HSE06 gives tetragonal In$_2$MgGeP$_4$ (I-42m) a volume of 23.8 Å³/atom. HSE06+D3 predicts that hexagonal W$_2$TeSe$_3$ (P-6m2) has a volume of 19.9 Å³/atom. r2SCAN predicts that tetragonal Cr$_5$PoTe$_4$ (I4/m) has a volume of 24.1 Å³/atom. r²SCAN+rVV10 predicts that tetragonal AuIrMg$_2$Sb$_2$ (P-4m2) has a volume of 21.1 Å³/atom. LDA predicts that Ba7PbBe4Ti7O26 (Cm) has a volume of 11.7 Å³/atom. r2SCAN gives hexagonal BeCaSi (P6$_3$/mmc) a volume of 19.0 Å³/atom. r2SCAN gives trigonal Pb$_2$GeO$_6$ (P321) a volume of 12.2 Å³/atom. r²SCAN+rVV10 gives monoclinic K$_4$Hf$_2$O$_2$F$_{10}$ (C2/m) a volume of 14.4 Å³/atom. r2SCAN gives Ni5Si3 (Pbam) a volume of 10.7 Å³/atom. r2SCAN gives monoclinic BaS$_8$ (C2) a volume of 28.4 Å³/atom. HSE06 predicts that orthorhombic PbCa$_2$ (Pnma) has a volume of 33.1 Å³/atom. r2SCAN gives rhombohedral V$_2$ZrO$_7$ (R-3) a volume of 19.4 Å³/atom. r²SCAN+U predicts that tetragonal Cu$_2$Sr$_5$O$_8$ (I4/mmm) has a volume of 14.2 Å³/atom. r²SCAN+U predicts that tetragonal MoRh$_2$O$_6$ (P4$_2$/mnm) has a volume of 10.7 Å³/atom. In experiments on MoRh2O6 (P42/mnm), the volume is 10.68 Å³/atom (diffraction). rev-vdW-DF2 gives monoclinic BiTlO$_2$ (Cm) a volume of 18.7 Å³/atom. r2SCAN predicts that hexagonal BeVSi (P6$_3$/mmc) has a volume of 11.3 Å³/atom. r2SCAN predicts that Sr3Nb4O8Te (P21/m) has a volume of 15.7 Å³/atom. r²SCAN+U gives TlCuO (P21/m) a volume of 19.5 Å³/atom. r²SCAN+rVV10 predicts that Ba2BiO (Fd-3m) has a volume of 30.7 Å³/atom. r²SCAN+U predicts that triclinic Ti$_5$Cr$_4$SiO$_{18}$ (P-1) has a volume of 10.0 Å³/atom. HSE06+D3 predicts that tetragonal Al$_2$TeS$_4$ (I4/m) has a volume of 21.6 Å³/atom. r²SCAN+U gives monoclinic V$_2$Ti$_2$O$_9$ (C2/c) a volume of 10.4 Å³/atom. r²SCAN+U gives monoclinic MoVCaSrO$_6$ (P2$_1$) a volume of 11.9 Å³/atom. r2SCAN predicts that tetragonal ThYH$_4$ (P4/mmm) has a volume of 12.7 Å³/atom.